PBEsol run on fluorite-type iron disilicide finished: calculated band gap E_g = 0.0 eV [measured: FeSi2 (beta (orthorhombic), Cmce): band gap 0.81 eV (single crystal, 4 K, optical transmission)]
RS-DDH run on AlScMg₃SiO₈ (Cm, No. 8) finished: calculated band gap E_g = 6.2 eV